Calculated properties

compound; space group; system; theory; remark; result; experiment
orthorhombic MoPtNi; Imm2; uniaxial [001] strain of -2%; PBEsol; -; "largest Pt–ligand distance in the first coordination shell 2.695 Å; mean strain normal to the load axis 0.643 %"; -
W4SSe7; P3m1; -3% uniaxial strain along [11-20]; MACE-MPA-0+D3(BJ) (machine-learned potential); -; volume 20 Å³/atom; -
rhombohedral ordered GaAs0.25Sb0.75; R3m; -; PBEsol; -; volume 27 Å³/atom; -
hexagonal NaMgPt4; P-6; -; LAK; -; D(E) averaged from about 0.2 eV below to about 0.2 eV above EF 0.450 states/eV per atom; -
hexagonal WVS2Se2; P-6m2; -; PBE; -; "D(E) averaged from about 0.2 eV below to about 0.2 eV above EF 0.428 states/eV per atom; spin polarization around the Fermi energy -41.43 %; largest single-site spin moment (m_max) 0.589 Bohr magnetons"; -
monoclinic TiSn2PtSe8; C2/m; -; MACE-MPA-0 (machine-learned potential); -; bulk modulus K 28 GPa; -
TiVO4; Pc; -; LDA+U; -; largest single-site spin moment (m_max) 1.010 Bohr magnetons; -
trigonal CdZn5S6; P3m1; +3% equibiaxial strain in (0001); MACE-MPA-0 (machine-learned potential); -; "energy relative to the unstrained structure 14.27 meV per atom; average in-plane stress (σxx + σyy)/2 (tensile > 0) 3.417 GPa"; -
trigonal Au3Cu5Sb8; P-3m1; -1% equibiaxial strain in (0001); PBEsol; -; "D(E) averaged from about 0.4 eV below to about 0.4 eV above EF 0.425 states/eV per atom; energy relative to the unstrained structure 1.903 meV per atom; average in-plane stress (σxx + σyy)/2 (tensile > 0) -1.464 GPa"; -
tetragonal ordered Al0.5Ga0.5As; P-4m2; +0.8% equibiaxial strain in (001); PBEsol; -; strain perpendicular to the (001) plane -0.777 %; -
trigonal ordered Sn1.5Ge0.5C; P3m1; under 4 GPa pressure; PBEsol; -; volume change -4.968 %; -
hexagonal Ta3AlC2; P63/mmc; +0.75% equibiaxial strain in (10-10); PBEsol; -; volume 13 Å³/atom; unstrained Ta3AlC2 (P63/mmc): volume = 13.18 Å³/atom (293 K, diffraction)
trigonal tellurium; P3121; -; PBE+D3(BJ); doubtful: the gap is so narrow that the bands may be crossed or inverted; computed minimum direct band gap 0.203 eV; band gap = 0.33 eV
trigonal ordered W0.5Mo0.5Al5; P312; shear strain of +2.25% between the [11-20] and [1-100] directions; PBEsol; -; "average nearest-neighbor distance 2.735 Å; shortest bond length from Al to its first coordination sphere 2.727 Å; largest Al–ligand distance in the first coordination shell 2.897 Å"; -
orthorhombic aluminum niobate (AlNbO4); Pnc2; under biaxial strain of -2.25% in the (100) plane, other dimensions fixed; PBEsol; -; "energy relative to the unstrained structure 16.47 meV per atom; average in-plane stress (σxx + σyy)/2 (tensile > 0) -11.97 GPa"; -
Zr2N2O; I4/mmm; -; PBEsol; -; static dielectric constant κ 15; -
tetragonal SrAl2SnO6; I-42m; under 6 GPa pressure; r2SCAN; -; volume change -3.073 %; -
La2VFeO6; P21/c; -; PBE+U; -; total magnetic moment per atom 0.3 Bohr magnetons per atom; -
Mg2SnGeO4; Cm; -; LDA; doubtful; directionally averaged hole effective mass (harmonic mean) 0.658 mₑ; -
cubic ordered Cd0.75Hg0.25S; P-43m; -; LDA; -; "Hill shear modulus 17.75 GPa; VRH-averaged elastic modulus E 48.79 GPa; elastic stiffness coefficient c11 77.60 GPa; elastic stiffness coefficient c12 57.99 GPa; elastic stiffness coefficient c44 26.41 GPa"; -
rhombohedral ZnAl2P2I2; R3m; -; r2SCAN; -; D(E) averaged from about 0.4 eV below to about 0.4 eV above EF 0.324 states/eV per atom; -
ordered Sb2S1.5Se0.5Te; -; 2D form, in-plane uniaxial ε = +2.4%, ⊥ shortest lattice translation; HSE06@PBE; -; computed bandgap energy 1.0 eV; -
rhombohedral ordered Sc0.75In0.25N; R-3m; -3% equibiaxial strain in (0001); PBEsol; -; electron effective mass m* 0.38 mₑ; -
orthorhombic Ru2WVO8; Cmmm; -; WC; -; E_form -1.8 eV/atom; -